Simulation summary

Task: estimate the PET-MAD-S 1.6 (machine-learned potential) result for paraelectric LiNbO3 (R-3c, #167) (-1% biaxial strain in the (0001) plane).
Answer: volume 10.5 Å³ per atom
When unstrained LiNbO3 (R-3c) is measured, the volume is 10.29 Å³/atom (diffraction).